{"compound": "cubic strontium difluoride", "space_group": "Fm-3m, No. 225", "observed": "volume 15.54 Å³/atom (diffraction)", "method": "SCAN", "cell volume per atom [A^3/atom]": 16.1}
{"compound": "titanium(III) nitride (TiN)", "system": "under 4.5 GPa", "observed": "TiN (Fm-3m) at ambient pressure: volume 9.51 Å³/atom (diffraction)", "method": "GGA-PBE", "cell volume per atom [A^3/atom]": 9.5}
{"compound": "otavite (CdCO3)", "space_group": "R-3c", "observed": "volume 11.39 Å³/atom (diffraction)", "method": "MACE-MPA-0 (machine-learned potential)", "cell volume per atom [A^3/atom]": 12.0}
{"compound": "rhombohedral Pb2Ni3O2", "space_group": "R-3m, No. 166", "method": "GGA-PBEsol", "cell volume per atom [A^3/atom]": 15.7}